When Mg3InAlO6 (space group R3m) is calculated with PBEsol, the formation energy is -2.59 eV per atom.
We ran PET-OMat-S (machine-learned potential) on Pb3S2Te (space group I4/mmm) and found that its lowest optical phonon at the zone centre (negative if imaginary) is -62.38 cm⁻¹.
We ran SCAN on Ag (space group Im-3m) and found that its density of states within about 0.2 eV of the Fermi level is 0.271 states/eV per atom, its mean Fermi velocity is 14.34 10⁵ m/s, its elastic constant C11 is 127.5 GPa, its elastic constant C12 is 142.1 GPa and its elastic constant C44 is 76.79 GPa.
We ran PBEsol on a sheet of NaInI4 and found that its calculated smallest direct gap is 1.595 eV.
We ran PET-MAD-S 1.6 (machine-learned potential) on ZrNbN2 (space group P3m1) (remark: without LO-TO splitting) and found that its highest zone-center phonon is 527 cm⁻¹.
When NbWTi2O8 (space group Pm) ((001) plane strained biaxially by -1.5%) is calculated with LDA, the density of states within about 0.4 eV of the Fermi level is 0.394 states/eV per atom, the energy relative to the unstrained cell is 4.204 meV/atom and the mean in-plane stress, positive in tension is -4.306 GPa.
We ran RPBE on lead iron tantalate (Pb2FeTaO6) (space group P4/mmm) and found that its formation energy is -1.64 eV per atom.
We ran PET-MAD-S 1.6 (machine-learned potential) on Tl2BC2 (space group I4/mmm) and found that its shear modulus (Hill average) is 26.57 GPa, its Young's modulus (Hill average) is 69.70 GPa, its elastic constant C11 is 120.2 GPa, its elastic constant C12 is 31.42 GPa, its elastic constant C13 is 26.67 GPa and its elastic constant C33 is 146.1 GPa.
When InAlN2 (space group Pmn21) ((001) plane strained biaxially by +3%) is calculated with HSE06, the calculated band gap is 1.97 eV. Experimentally, Al0.5In0.5N (alloy, wurtzite, P63mc) has an optical gap of 2.56 eV (film, sputtered on sapphire, degenerate n-type 10^20-10^21 cm-3, Burstein-Moss shifted).
When Ga2SeS (space group Pmn21) is calculated with PBEsol, the formation energy is -0.52 eV per atom.
We ran HSE06@PBE on MgZnSe2 (space group R3m) (+3% uniaxial strain along [0001], other dimensions held) and found that its calculated smallest direct gap is 2.472 eV.
When RuAu4 (space group R-3m) (+1.5% biaxial strain in the (0001) plane) is calculated with PBE, the volume is 17.3 Å³ per atom.
We ran r2SCAN on cobalt monophosphide (CoP) (space group Fm-3m) and found that its volume is 12.2 Å³ per atom. Experimentally, CoP (Pnma) has a volume of 11.66 Å³/atom (diffraction).
When Mg3ZnO4 (space group R-3m) ((10-10) plane strained biaxially by -1.5%) is calculated with optB88-vdW, the volume is 9.6 Å³ per atom.
When ScGaAl2N4 (space group Cm) ((010) plane strained biaxially by +0.8%) is calculated with PBE (remark: without LO-TO splitting), the highest zone-center phonon is 688 cm⁻¹.
When La2LuAlO6 (space group R-3) is calculated with SevenNet-l3i5 (machine-learned potential), the lowest optical phonon at the zone centre (negative if imaginary) is 65.67 cm⁻¹.
We ran PBEsol on CoNiCuAl (space group P4mm) and found that its volume is 11.4 Å³ per atom.
When CsRbMnHgF6 (space group P4/nmm) is calculated with LDA+U, the hole mass (harmonic mean over directions) is 0.529 m_e and the largest spin moment on one atom is 3.020 μB.
We ran PBE+D3(BJ) on Pd3Bi2AlI2 (space group I-4m2) (on the lattice of Pd3In2AlI2) and found that its density of states within about 0.2 eV of the Fermi level is 0.369 states/eV per atom.
When Li2HfMoO6 (space group C2) is calculated with PBE (remark: doubtful), the electron effective mass is 4.06 electron masses.
We ran PBE on MnP-type palladium monosilicide (space group Pnma) and found that its density of states within about 0.4 eV of the Fermi level is 0.289 states/eV per atom.
We ran rev-vdW-DF2 on WMoS4 (space group Cc) and found that its calculated smallest direct gap is 1.153 eV. In experiments on WMoS4 (alloy, P63/mmc), the smallest direct gap is 1.85 eV (photoluminescence).
We ran WC on Cu3PAs (space group Pmm2) and found that its calculated band gap is 0.00 eV.
We ran HSE06 on gallium(III) arsenide (GaAs) (space group P63mc) (at the lattice parameters of InAs) and found that its calculated band gap is 0.00 eV. In the lab, unstrained GaAs (zincblende, F-43m) shows a band gap of 1.42 eV (297 K, earlier measurement quoted from literature).